DFT results

formula, symmetry, case, theory, remark, result, observed
wurtzite CuCl, P63mc, biaxially strained by +3% in the (0001) plane, PET-OMat-S (machine-learned potential), -, E_strain 7.364 meV atom⁻¹; mean in-plane stress σ∥ (positive = tensile) 2.104 GPa, -
TaRe2S5Se, -, "two-dimensional (2D) nanosheet, ΔL/L0 = +2.4% along the in-plane direction orthogonal to a shortest lattice vector, other dimensions clamped", r2SCAN, "doubtful: the average over energy may be far from the value at the Fermi level itself, and can even change the other way", density of states N(E) averaged over approximately EF ± 0.2 eV 0.332 states/eV per atom, -
SiGe7, P-43m, -, PBEsol, -, computed lowest direct band-gap energy E_dir 0.331 eV, -
MgCdZn2O4, Amm2, -, SevenNet-l3i5 (machine-learned potential), -, mean atomic volume 14.1 Å3/atom, -
HfMoCN, P3m1, +6.75% shear strain between [11-20] and [0001], PBE, -, average nearest-neighbor distance 2.151 Å; shortest center-to-vertex distance in the N coordination polyhedron 2.155 Å; maximum distance from N to its first-shell neighbors 2.416 Å, -
VMoO5, Amm2, -, PBEsol, -, mean atomic volume 12.2 Å3/atom, VMoO5 (P4/n): volume 13.30 Å³/atom (diffraction)
Mo2Se3Te, P3m1, +2.4% biaxial strain in the (0001) plane, PBE+D3(BJ), without LO-TO splitting, maximum zone-center phonon frequency (no LO-TO splitting) 335 1/cm, -
KSrIn3P4, P-43m, -, MACE-MPA-0 (machine-learned potential), -, aggregate compressional wave velocity VP 3.720 km/s; isotropic aggregate VS 1.472 km/s; elastic Debye temperature θD 157.7 K, -
TaSi7C8, R3m, -, PET-OMat-S (machine-learned potential), -, elastic constant C44 85.84 GPa, -
MoZrCN, P4/mmm, on the lattice of HfZrCN, r2SCAN, -, density of states N(E) averaged over approximately EF ± 0.2 eV 0.535 states/eV per atom; average Fermi velocity 5.340 10⁵ m/s; Voigt–Reuss–Hill shear modulus 138.1 GPa; Young's modulus (Voigt–Reuss–Hill average) 337.3 GPa; elastic constant C11 402.0 GPa; elastic constant C12 103.6 GPa, -
stannite Cu2HgSiTe4, I-42m, -, MACE-MPA-0 (machine-learned potential), -, mean atomic volume 29.1 Å3/atom, -
Cu3CSe, Pmmm, under uniaxial strain of +0.5% in the [100] direction, PBE, -, mean atomic volume 14.0 Å3/atom, -
Pb4SSe2Te, C2/m, +1% uniaxial strain along [010], GFN1-xTB (tight binding), -, mean atomic volume 26.1 Å3/atom, -
KInClBr, P4mm, -, PBE, -, computed lowest direct band-gap energy E_dir 2.849 eV, -
Ga4SbAs3, P-43m, at the lattice parameters of In4SbAs3, PET-OMAD-S (machine-learned potential), without LO-TO splitting, maximum zone-center phonon frequency (no LO-TO splitting) 190 1/cm, -
Ge5C3, P-43m, -2% uniaxial strain along [001], GFN1-xTB (tight binding), -, E_strain 2.620 meV atom⁻¹; uniaxial stress (tension positive) -2.734 GPa, -
WS2, -, "two-dimensional (2D) nanosheet, strained +1.5% along both in-plane axes", GFN1-xTB (tight binding), -, lowest ω_opt(Γ) (< 0 if imaginary) 302.6 1/cm, -
YMoSi, P4/nmm, -, RPBE, -, lowest ω_opt(Γ) (< 0 if imaginary) 123.5 1/cm, -
wurtzite SiGe, -, -, Tersoff (force field), -, total energy with respect to the Cm structure 0.76 meV atom⁻¹, -
cubic perovskite CsGeCl3, -, -, AM05, -, elastic constant C44 11.96 GPa; Poisson's ratio νH in the Hill approximation 0.263; aggregate compressional wave velocity VP 3.687 km/s; isotropic aggregate VS 2.091 km/s; elastic Debye temperature θD 225.0 K, -
CsCl-type TlBr, -, -, SCAN, -, mean atomic volume 31.5 Å3/atom, volume 31.52 Å³/atom (diffraction)
KNb4O5F, P4/mmm, shear strain of +3.6% between the [100] and [001] directions, PBEsol, -, density of states N(E) averaged over approximately EF ± 0.4 eV 0.238 states/eV per atom; E_strain 2.914 meV atom⁻¹; τ_shear 1.998 GPa, -
PbAl2TiO6, P-3m1, -, HSE06, -, total magnetic moment per atom 0.03 μB per atom, -
RbAgIn2Br8, P-1, -, HSE06@PBE, -, computed lowest direct band-gap energy E_dir 1.958 eV, -
CdSbS2Br, C2/m, -3% uniaxial strain along [100], r2SCAN, -, static k value 37.2, -
YAl2InN4, Pmm2, -, PET-OMat-S+D3(BJ) (machine-learned potential), without LO-TO splitting, maximum zone-center phonon frequency (no LO-TO splitting) 679 1/cm, -
HfTi2VO8, Cm, -, r2SCAN, -, formation energy per atom -3.29 eV per atom, -
MgSnO2, I4mm, -, r2SCAN+D3(BJ), -, computed bandgap energy 2.43 eV, -
Sc2In2AlN5, I4mm, +2.4% uniaxial strain along [001], PBEsol, doubtful: the gap is so narrow that the bands may be crossed or inverted, computed bandgap energy 0.10 eV, -
In2AlAs3, P3m1, -, PBE, -, mass density 4.869 g/cc; average nearest-neighbor distance 2.572 Å; length of lattice vector a 4.260 Å; c lattice constant 10.45 Å; average nearest-neighbor distance at the 4-coordinate As site 2.611 Å, -
hexagonal-diamond Ge, P63/mmc, biaxially strained by +1.2% in the (0001) plane, LDA, -, mean atomic volume 22.3 Å3/atom, unstrained Ge (Fd-3m): volume 22.63 Å³/atom (diffraction)
YSe, Fm-3m, at the lattice parameters of YS, PBE, -, DOS at EF 0.447 states/eV per atom; average Fermi velocity 9.233 10⁵ m/s, -